{"compound": "EuAg2Si2", "space_group": "I4/mmm", "method": "HSE06", "volume per atom [A^3/atom]": 19.8, "expt.": "volume 19.37 Å³/atom (diffraction)"}
{"compound": "YC₃O₆H₃", "space_group": "R3m", "method": "vdW-DF-cx", "volume per atom [A^3/atom]": 9.3}
{"compound": "NiSi2", "space_group": "Fm-3m", "method": "PBEsol", "volume per atom [A^3/atom]": 13.0, "expt.": "volume 13.17 Å³/atom (diffraction)"}
{"compound": "SiCN2", "space_group": "Pmn21", "system": "+3% biaxial strain in the (001) plane", "method": "optB88-vdW", "volume per atom [A^3/atom]": 9.4}
{"compound": "Hf2TiSe3Te3", "space_group": "P3m1", "system": "at 1.5 GPa", "method": "r2SCAN+D3(BJ)", "volume per atom [A^3/atom]": 25.7}
{"compound": "I4 K1 Rb2 Tl1", "space_group": "P2/m", "system": "-1.2% [100] uniaxial strain", "method": "rev-vdW-DF2", "volume per atom [A^3/atom]": 46.6}
{"compound": "ordered Mg₀.₅Cd₀.₅Te", "space_group": "R3m", "method": "r2SCAN", "volume per atom [A^3/atom]": 34.5}
{"compound": "Cu8 Ni1 Ti3", "space_group": "P3̄m1", "method": "PBEsol", "volume per atom [A^3/atom]": 12.4}
{"compound": "Ag1 Ba1 Cd2 Ge1", "space_group": "I4mm", "method": "r2SCAN", "volume per atom [A^3/atom]": 25.4}
{"compound": "Cl3 F1", "space_group": "Cmc2₁", "system": "2 GPa", "method": "rVV10", "volume per atom [A^3/atom]": 20.7}
{"compound": "As1 Cu1 La1", "space_group": "P6̄m2", "method": "MS-B86bl", "volume per atom [A^3/atom]": 21.4}
{"compound": "Y6P3Te2S", "space_group": "C2/m", "method": "PET-OMAD-S (machine-learned potential)", "volume per atom [A^3/atom]": 23.6}
{"compound": "Ca4 Cl5 P1", "space_group": "C2/m", "system": "+2% [100] uniaxial strain", "method": "r2SCAN", "volume per atom [A^3/atom]": 27.9}
{"compound": "BeCu2Cl4", "space_group": "I-42m", "system": "at 8 GPa", "method": "GFN1-xTB (tight binding)", "remark": "doubtful: it relaxed to a cell whose proportions differ from the given one's by over 8%", "volume per atom [A^3/atom]": 17.3}
{"compound": "Ni3AgN", "space_group": "Pm-3m", "method": "r2SCAN", "volume per atom [A^3/atom]": 10.9}
{"compound": "Li2 S3 Sc1 Se1 Y1", "space_group": "Pm", "method": "AM05", "volume per atom [A^3/atom]": 19.4}
{"compound": "Ag1 Al1 S2", "space_group": "P4̄m2", "method": "PBEsol", "volume per atom [A^3/atom]": 20.7, "expt.": "Ag1 Al1 S2 (P3m1): volume 18.14 Å³/atom (diffraction)"}
{"compound": "As1 Cs2 Li1 Na3 Sb1", "space_group": "Pm", "method": "LDA", "volume per atom [A^3/atom]": 31.8}
{"compound": "CdI2-type HfSe₂", "system": "1 GPa", "method": "LDA", "volume per atom [A^3/atom]": 22.6}
{"compound": "Bi3 Ga1 Hf2", "space_group": "P4̄m2", "system": "(001)-plane biaxial strain: -3%", "method": "HSE06", "volume per atom [A^3/atom]": 22.9}
{"compound": "GaAl2As3", "space_group": "C222", "method": "PET-OMAD-S (machine-learned potential)", "volume per atom [A^3/atom]": 22.9}
{"compound": "ZnSnP2", "space_group": "P-4m2", "method": "PBEsol", "volume per atom [A^3/atom]": 22.2}
{"compound": "Pt1 Ru1 Sc2", "space_group": "P4/mmm", "system": "(100)-plane biaxial strain: +3%", "method": "PBEsol", "volume per atom [A^3/atom]": 17.1}
{"compound": "Al4 Ti5 Y1", "space_group": "P4/mmm", "method": "PET-OMat-S (machine-learned potential)", "volume per atom [A^3/atom]": 17.6}